Calculated properties

With LDA, we obtain for MnFeGe₂ (P4/mmm, tetragonal) a net magnetization of 0.16 μ_B/atom.
With PBEsol, we obtain for InYTe₂ (P4/mmm, tetragonal) a mean atomic volume of 27.8 Å³ per atom.
With r2SCAN, we obtain for chalcopyrite AgInS2 (I-42d) (+1.5% biaxial strain in the (001) plane) a mean atomic volume of 24.7 Å³ per atom. Experimentally, unstrained AgInS2 (I-42d) has a volume of 24.16 Å³/atom (diffraction).
Calculations on HfZr₂S₃Te₃ (Cm, monoclinic) (-1.2% biaxial strain in the (001) plane) with r2SCAN+D3(BJ) yield a unit-cell edge length a of 19.47 Å, a lattice parameter b of 3.741 Å, a length of lattice vector c of 6.576 Å, a volumetric mass density of 5.852 g/cc, a mean nearest-neighbour distance of 2.638 Å and a shortest center-to-vertex distance in the S coordination polyhedron of 2.478 Å.
Calculations on MgAlInPbO₆ (R3, rhombohedral) with HSE06+BSE yield a n at 589 nm including e–h interaction of 2.220.
Calculations on Nb5W4Co (P4/mmm) (+3% biaxial strain in the (100) plane) with SevenNet-0 (machine-learned potential) (remark: not the ground state) yield a mean atomic volume of 16.9 Å³ per atom.
With PBEsol, we obtain for Ti₃VRu₂Si₄ (Amm2, orthorhombic) a mean atomic volume of 14.0 Å³ per atom.
Calculations on NaBa2Sr2B3N6 (Fmmm) (on the lattice of NaSr2Pb2B3N6) with PBEsol yield an effective mass of electrons of 0.38 mₑ.
Calculations on VCu3 (P63/mmc) with LDA yield a mean atomic volume of 11.6 Å³ per atom.
Calculations on Hg4ZnSe5 (R-3m) with SevenNet-l3i5 (machine-learned potential) yield a lowest zone-center optical phonon frequency (negative if imaginary) of -69.53 1/cm.
Calculations on Co₂AlSn₂ (P3̄m1, trigonal) (+1% biaxial strain in the (10-10) plane) with HSE06 yield a calculated VBM–CBM gap of 0.00 eV.
Calculations on SbGaO₃ (R3m, rhombohedral) with HSE06 yield a mean atomic volume of 12.7 Å³ per atom.